Calculated properties

Formula & Space group & System & Method & Remark & Result & lab value \\
\hline
Cr₂VO₆ (001) & P4₂/mnm & film 12.8 angstroms in thickness & RPBE & - & total magnetic moment per atom 0.6 μB per atom & - \\
Mo₂MnMgN₄ & P3̄m1 & - & r²SCAN & - & total magnetic moment per atom 0.4 μB per atom & - \\
Al₂GaInN₄ & Pm & neutral Ga-on-Al antisite defect (site 1 of 2), 32-atom host supercell & PBEsol & - & avg. 1NN radial relaxation around the defect (+ outward, − inward) 0.047 Å; displacement d_max of the most displaced host atom 0.051 Å & - \\
Si₃C₂ & Cm & - & PBE & - & calculated energy band gap 0.0 eV & - \\
KSbS₂ (001) & C2/c & film 11.9 angstroms in thickness & r2SCAN+rVV10 & - & CBM depth below vacuum 3.3 eV & - \\
ZrHfSi₂O₈ & I4̄m2 & neutral O-site vacancy (site 1 of 2), supercell size: 36 atoms, reference: pure elements & PBE & doubtful & E_form 5.6 eV & - \\
TiHf₃O₈ & Immm & - & PBE+U+D3(BJ) & - & calculated energy band gap 2.8 eV & - \\
Hf2ZrSe3S3 & - & sheet & WC & doubtful & E_vac − E_VBM 6.0 eV & - \\
Co₂MoTiSi₂ (010) & Pmc2₁ & film 6.9 angstroms in thickness & PET-OMat-S (machine-learned potential) & - & E_surf 2.6 J/m^2 & - \\
RbAlO2 & Pna21 & (010) surface, 11.9 Å film & PBE & - & CBM depth below vacuum 1.7 eV & - \\
HfC & P6₃mc & N substituting for C (4-fold site), 1/16 substitution & PBE & doubtful: the moment doesn't fit the electron count, so bands are partly filled on this k-mesh & total magnetic moment per cell 0.667 μ_B; maximum site-projected spin moment 0.012 μ_B & - \\
BiNaSeTe & R3m & neutral Bi-on-Te antisite defect, supercell size: 28 atoms, reference: pure elements & PBE & - & E_form 1.7 eV & - \\
HfOS (001) & P2₁3 & film 8.4 angstroms in thickness & PBE & - & E_vac − E_VBM 5.1 eV & - \\
Al2Cu & P2/m & - & MACE-MPA-0 (machine-learned potential) & - & average volume per atom 15 Å3/atom & Al2Cu (I4/mcm): volume 14.96 Å³/atom (diffraction) \\
Bi2SSeTe & R3m & sheet, 2 layers & PBE+D3(BJ) & doubtful & E_vac − E_VBM 5.8 eV & - \\
GeAsSe & - & neutral Se-site vacancy in a sheet, 24-atom host supercell & PBEsol & - & calculated maximum bandgap in the neighbourhood of the Fermi energy 1.256 eV; calculated gap between the highest occupied and lowest unoccupied levels 1.256 eV & - \\
RuLaBa₂O₆ & R3̄ & Ir substituting for Ru, 25% Ir doping & optB86b-vdW & doubtful: the moment doesn't fit the electron count, so bands are partly filled on this k-mesh & total magnetic moment per cell 6.558 μ_B; maximum site-projected spin moment 1.846 μ_B & - \\
LuGaO₃ & R3c & - & PBE & doubtful & harmonic mean of the directional hole effective masses 6.364 m_e & - \\
Zr2SiGe & Pmn21 & (100) surface, 11.5 Å film & r2SCAN+D3(BJ) & - & electronic density of states near the Fermi level (within about 0.2 eV) 0.414 states/eV per atom & - \\
GeSiO₄ (110) & I4₁md & film 6.5 angstroms in thickness & PBEsol & - & CBM depth below vacuum 5.5 eV & - \\
MnPBr (100) & Pca2₁ & film 8.8 angstroms in thickness & PBE & not the ground state & total magnetic moment per atom 1.0 μB per atom & - \\
ZnGe2SiTe2 & R3m & - & PBE+D3(BJ) & - & electronic density of states near the Fermi level (within about 0.4 eV) 0.236 states/eV per atom & - \\
tetragonal ZrO₂ (100) & - & film 5.4 angstroms in thickness & HSE06@PBE & - & E_vac − E_VBM 6.1 eV & - \\
HgCd₂STe₂ (010) & Imm2 & film 6.7 angstroms in thickness & PET-MAD-S 1.6+D3(BJ) (machine-learned potential) & - & E_surf 0.4 J/m^2 & - \\